DFT results

formula  space group  system  observed  functional  result
wurtzite silicon carbide  -  under uniaxial strain of -0.5% in the [11-20] direction  -  DFT (PBEsol)  lowest optical phonon at the zone centre (negative if imaginary) 252.8 cm⁻¹
tetragonal tungsten disilicide  -  -  -  DFT (PBEsol)  lowest optical phonon at the zone centre (negative if imaginary) 262.2 cm⁻¹
CaSrHf2O6  Pmm2  -  -  MACE-MPA-0 (machine-learned potential)  lowest optical phonon at the zone centre (negative if imaginary) 65.68 cm⁻¹
MoSSe  -  freestanding sheet, in-plane εxx = εyy = -1%  -  GFN1-xTB (tight binding)  lowest optical phonon at the zone centre (negative if imaginary) 177.6 cm⁻¹
Na6PBi  P-6m2, no. 187  -  -  DFT (PBEsol)  lowest optical phonon at the zone centre (negative if imaginary) 53.73 cm⁻¹
magnesium silicon phosphide (MgSiP2)  I-42d, no. 122  in the unit cell of MgSiAs2  unstrained MgSiP2 (I-42d): electronic permittivity 7.622 (single crystal, along c, ellipsometry)  DFT (PBEsol)  lowest optical phonon at the zone centre (negative if imaginary) 132.2 cm⁻¹; mean electronic relative permittivity 9.145; long-wavelength refractive index (mean over directions) 3.024
Re6PbGeC2  P4/mmm, no. 123  -  -  PET-OMat-S (machine-learned potential)  lowest optical phonon at the zone centre (negative if imaginary) -121.4 cm⁻¹
lithium bromide (LiBr)  P6_3/mmc, no. 194  (10-10) biaxial strain, ε∥ = -3%, ε⊥ = 0  unstrained LiBr (Fm-3m): electronic permittivity 3.22 (low temperature)  DFT (PBE)  lowest optical phonon at the zone centre (negative if imaginary) 80.50 cm⁻¹; mean electronic relative permittivity 3.548